Computed values

We ran PET-MAD-S 1.6 (machine-learned potential) on SrZrPt2 intermetallic in P4/mmm and found that its cell volume per atom is 21.8 Å³ per atom. We ran PET-OMat-S (machine-learned potential) on Zr2Pt2SiGe in Pmn21 and found that its cell volume per atom is 17.0 Å³ per atom. When Ga8Al2N4As5P in Pm is calculated with SevenNet-l3i5 (machine-learned potential), the cell volume per atom is 18.2 Å³ per atom. When MoCoRhCu in I-4m2 is calculated with r2SCAN, the cell volume per atom is 12.7 Å³ per atom. When Ti2CoPd intermetallic in P4/mmm is calculated with EAM (force field), the cell volume per atom is 15.4 Å³ per atom. When BaFe2P2O8 in R-3 is calculated with PBEsol, the cell volume per atom is 12.1 Å³ per atom. When Ta2Co3Ni3Al4 in I4/mmm is calculated with PBEsol, the cell volume per atom is 12.2 Å³ per atom. We ran r²SCAN+rVV10 on TaSnPtS6 (tantalum tin platinum sulfide) in Cm and found that its cell volume per atom is 21.0 Å³ per atom. When LaSbP2 in Cm is calculated with r2SCAN, the cell volume per atom is 24.8 Å³ per atom. We ran HSE06 on sodium iron trifluoride (NaFeF3) in Pnma and found that its cell volume per atom is 12.4 Å³ per atom. When NaFeF3 (Cmcm) is measured, the volume is 11.95 Å³/atom (300 K, diffraction). When CrCo4 intermetallic in I4/m is calculated with r2SCAN (remark: doubtful), the cell volume per atom is 11.2 Å³ per atom. We ran r2SCAN on Cu2HgSnSeTe3 in Cm and found that its cell volume per atom is 28.8 Å³ per atom. We ran PBEsol on Ca3Sc2HfAs6 (calcium scandium hafnium arsenide) in C2/m and found that its cell volume per atom is 22.4 Å³ per atom. When Cr2Mn3Al intermetallic in P4/mmm is calculated with PET-OMat-S (machine-learned potential), the cell volume per atom is 11.5 Å³ per atom. When ordered KI0.75Cl0.25 in Pm-3m is calculated with PET-OMAD-S (machine-learned potential), the cell volume per atom is 40.3 Å³ per atom. We ran PBEsol on YSc3As4 (yttrium scandium arsenide) in Cmmm and found that its cell volume per atom is 20.9 Å³ per atom. When Ga4AlP3As2 in R3m is calculated with MACE-MPA-0 (machine-learned potential), the cell volume per atom is 21.9 Å³ per atom. When NaLiRa2Ag2As4 in C222 is calculated with r2SCAN, the cell volume per atom is 24.6 Å³ per atom. We ran PET-MAD-S 1.6 (machine-learned potential) on Au5Ag2 in C2/c and found that its cell volume per atom is 17.8 Å³ per atom. When mercury sulfide (HgS) in P42/mnm is calculated with Stillinger-Weber (force field), the cell volume per atom is 27.1 Å³ per atom. In experiments on HgS (F-43m), the volume is 25.05 Å³/atom (diffraction). When CsKC2 in Pnma is calculated with PBEsol, the cell volume per atom is 26.3 Å³ per atom. We ran MACE-MPA-0 (machine-learned potential) on CuIn4 intermetallic in P4/nbm and found that its cell volume per atom is 23.9 Å³ per atom. We ran r²SCAN+D3(BJ) on TaO2I in Cmcm and found that its cell volume per atom is 19.1 Å³ per atom. We ran HSE12s on CaMgAu5 intermetallic in I-4m2 and found that its cell volume per atom is 19.7 Å³ per atom. We ran PBEsol on Ga4P2SbAs in Pm and found that its cell volume per atom is 22.6 Å³ per atom. We ran r2SCAN on MgAg2Al2 intermetallic in P-1 and found that its cell volume per atom is 17.4 Å³ per atom. When ordered Ge0.125Si0.875 in C2/m is calculated with r2SCAN, the cell volume per atom is 21.6 Å³ per atom. When PtCo3Si2 (platinum cobalt silicide) in Pmc21 is calculated with PBEsol, the cell volume per atom is 11.4 Å³ per atom. We ran rMS-RPBEl on HfZr4Al intermetallic in Amm2 and found that its cell volume per atom is 21.9 Å³ per atom. When CdSnBiSb in I212121 is calculated with r2SCAN, the cell volume per atom is 36.5 Å³ per atom. We ran r²SCAN+rVV10 on BeZn3S4 (beryllium zinc sulfide) in I-42m and found that its cell volume per atom is 18.0 Å³ per atom. When BaGaAlTe4 in P4/nbm is calculated with r2SCAN, the cell volume per atom is 35.8 Å³ per atom.